Computed values

At the DFT-HSE06 level, A-type Y₂O₃ [#164] (strained +1.8% in shear between [0001] and [112̄0]) shows a calculated E_g (direct) of 6.018 eV. In the lab, unstrained Y2O3 (Ia-3) shows a band gap of 5.8 eV.
According to DFT-HSE06, ordered In₀.₅Al₀.₅P [#122] has a calculated E_g (direct) of 2.350 eV. When In0.5Al0.5P (zincblende random alloy, F-43m) is measured, the smallest direct gap is 2.6 eV (film, low-temperature optical absorption).
At the evGW0@r2SCAN level, orthorhombic BeSiN₂ shows a calculated E_g (direct) of 7.234 eV.
According to DFT-PBEsol, AlSb [#136] has a calculated E_g (direct) of 0.948 eV. In experiments on AlSb (F-43m), the smallest direct gap is 2.3 eV.
According to GW (G0W0@HSE06), BiAuS₂ [#166] (biaxially strained by -0.75% in the (0001) plane) has a calculated E_g (direct) of 2.378 eV.
According to DFT-HSE06, KTaO3 [Pm-3m] (started as P4mm) has a calculated E_g (direct) of 3.653 eV. When it is measured, the smallest direct gap is 4.15 eV (295 K, spectroscopic ellipsometry).
According to DFT-HSE06, Zn₂MgO₃ [#164] has a calculated E_g (direct) of 3.701 eV. Experimentally, Zn2MgO3 (alloy, P63mc) has a band gap of 3.99 eV (film, optical transmission).
According to mBJ, LiScAuAl [F-43m] (on the lattice of LiScAuGa) has a calculated E_g (direct) of 1.236 eV.
According to r2SCAN-L, wolframite-type NbScO₄ has a calculated E_g (direct) of 3.611 eV. In experiments on it, the band gap is 4.8 eV (monoclinic wolframite-type, powder, UV-vis diffuse reflectance).
According to DFT-PBEsol, Fr5CuO2Te [P4/mmm] (-2% biaxial strain in the (110) plane) has a calculated E_g (direct) of 0.347 eV.
At the HSE03 level, ZrSc₂CaO₆ [#146] (under 2.5 GPa) shows a calculated E_g (direct) of 5.950 eV.
According to DFT-HSE06, CdBa₂O₃ [#71] (using the Sr₂CdO₃ cell parameters) has a calculated E_g (direct) of 3.815 eV.
At the DFT-PBEsol level, Zn₅HgS₆ [#156] shows a calculated E_g (direct) of 0.924 eV.
At the SCAN level, CsCl-type CsI [Pm-3m] (at 1 GPa) shows a calculated E_g (direct) of 4.628 eV. In experiments on CsI (Pm-3m) at ambient pressure, the band gap is 6.2 eV.
At the DFT (LDA) level, SnSrS₂ [#6] (remark: doubtful: the gap is so narrow that the bands may be crossed or inverted) shows a calculated E_g (direct) of 0.133 eV.
According to DD-RSH-CAM, CsClF₆ [#166] has a calculated E_g (direct) of 7.125 eV.
According to DFT-HSE06, ZnO [F-43m] (+2.25% shear strain between [001] and [110]) has a calculated E_g (direct) of 2.196 eV. When unstrained ZnO (zinc blende, F-43m) is measured, the band gap is 3.27 eV.
According to DFT-HSE06, ordered Cd₀.₂Hg₀.₈S [#44] has a calculated E_g (direct) of 0.696 eV.
According to DFT-HSE06, ordered CsK₀.₅Rb₀.₅S [#115] has a calculated E_g (direct) of 2.885 eV.
At the optB88-vdW level, Y2GeO5 [Cmc21] shows a calculated E_g (direct) of 2.490 eV.
According to HISS+SOC, GaInZnGeN₄ [#6] (using the ZnInGaSnN₄ cell parameters) has a calculated E_g (direct) of 1.815 eV.
At the DFT-HSE06 level, CaC2-type BaO₂ (strained +4.5% in shear between [001] and [110]) shows a calculated E_g (direct) of 3.794 eV, a strain energy of 3.446 meV/atom and a shear stress σ_s of 1.499 GPa.
According to DD-PBE0, B3 BeTe (biaxially strained by +0.5% in the (111) plane) has a calculated E_g (direct) of 4.394 eV. Measurements on unstrained BeTe (F-43m) find a smallest direct gap of 4.2 eV.
According to PBEsol+SOC, LuFrS₂ [#194] has a calculated E_g (direct) of 2.030 eV.